Crystal & Symmetry & measured & Theory & Result \\
\hline
Cs3HSe2O8 & C2/m & Cs3HSe2O8 (P21/m): volume 18.91 Å³/atom (diffraction) & r2SCAN meta-GGA & average volume per atom 19.5 Å3/atom \\
In6B & C2/m & - & r2SCAN meta-GGA & ρ 6.95 g/cm³; atomization energy per atom 2.86 eV per atom; Fermi-level density of states 0.36 per eV per atom \\